Within MS2, Fe4Ir (I4/m, no. 87) is found to have a calculated band gap of 0.00 eV. Within r²SCAN, FeCo2B (Pnma) (+1% biaxial strain in the (100) plane, other dimensions held) is found to have a net moment of 1.37 μB/atom. Pt7Pd2 (P-62m, no. 189) was studied in PET-OMat-S (machine-learned potential), where its energy of formation equals 0.07 eV/atom. Within EV93, KMnVF6 (P312, no. 149) is found to have a net moment of 0.78 μB/atom. RaSb2O6 (P-31m) (-1.5% biaxial strain in the (0001) plane) was studied in mBJ, where its calculated band gap equals 5.08 eV. ordered Zr0.8Ti0.2Zn (P4/mmm, no. 123) was studied in SevenNet-0 (machine-learned potential), where its energy of formation equals -0.24 eV/atom. Li5HF4 (R-3m, no. 166) ((0001) in-plane biaxial strain of +4.5%) was studied in DD-RSH-CAM (remark: doubtful: the k-mesh, or the interpolation on it, may be too coarse), where its calculated band gap equals 8.98 eV. C10H7N3 (P-1, no. 2) was studied in HSE06+D3, where its volume equals 10.3 Å³/atom. As measured, it has a volume of 10.56 Å³/atom (293 K, diffraction). Mo2Ni (I4/mcm) was studied in SOGGA, where its density of states within about 0.2 eV of the Fermi level equals 1.037 states/eV per atom. B7As3Sb4 (R3, no. 146) ((0001) in-plane biaxial strain of -3.6%) was studied in PET-OMat-S (machine-learned potential), where its volume equals 15.4 Å³/atom. C18H10Cl2O2Se2 (P-1, no. 2) (at 1 GPa) was studied in r2SCAN+D3(BJ), where its volume equals 10.6 Å³/atom. GaBAs2 (P-4m2, no. 115) was studied in r²SCAN, where its elastic Debye temperature equals 466.1 K. Within PBEsol, ordered Mg0.5Cd0.5B2 (Pmma, no. 51) is found to have a density of states within about 0.4 eV of the Fermi level of 0.226 states/eV per atom and an energy relative to the Pmmm order of 6.433 meV/atom. PbSi5Ge6 (P3m1, no. 156) was studied in HSE06, where its density of states within about 0.4 eV of the Fermi level equals 0.111 states/eV per atom. Sn2Ge2SeSTe2 (Pm, no. 6) (at 2 GPa) was studied in TM, where its calculated smallest direct gap equals 0.186 eV. C2H8CoN2O4Te2 (P21/c, no. 14) (at 8 GPa) was studied in HSE06, where its mean electron mass equals 1.12 m_e. WPtNi2Al4 (R3m) (+2.25% uniaxial strain along [11-20], other dimensions held) was studied in HSE06, where its density of states within about 0.2 eV of the Fermi level equals 0.408 states/eV per atom, its energy relative to the unstrained cell equals 5.651 meV/atom and its uniaxial stress, positive in tension equals 5.933 GPa. Within WC, K3AlF6 (R-3, no. 148) is found to have a calculated band gap of 6.64 eV. Within WC, Rh2Co3 (I4/mmm, no. 139) (at 6 GPa) is found to have a volume of 11.6 Å³/atom. LuTaS4 (P2/c, no. 13) was studied in r²SCAN, where its calculated smallest direct gap equals 1.384 eV. AgSbSe2 (R-3m, no. 166) was studied in PET-OMat-S (machine-learned potential), where its volume equals 24.2 Å³/atom. Within HSE06, anatase TiO2 is found to have a lattice constant a of 3.763 Å, a lattice constant c of 9.601 Å, a density of 3.903 g/cm³, a mean distance to the nearest neighbour of 1.928 Å, a shortest distance from O to its first shell of neighbours of 1.928 Å and a longest distance from O to its first shell of neighbours of 1.979 Å. Measurements on TiO2 (I41/amd) find a = 3.79, c = 9.51 Å (anatase) and a density of 3.79 g/cm³ (anatase, single crystal). LiRuS3 (R-3, no. 148) was studied in PBEsol+DMFT, where its largest lasting moment of a d shell in the paramagnet equals 0.201 μB, its largest instantaneous moment of a d shell equals 1.542 μB and its mass enhancement of the quasiparticles equals 1.132. VFeCoNi (Pmmm, no. 47) was studied in PBEsol (remark: doubtful), where its orbital moment of the most magnetic element equals 0.044 μB, its shear modulus (Hill average) equals 133.2 GPa, its Young's modulus (Hill average) equals 336.0 GPa, its Poisson's ratio (Hill average) equals 0.262, its longitudinal speed of sound in a polycrystal equals 6.902 km/s and its transverse speed of sound in a polycrystal equals 3.921 km/s.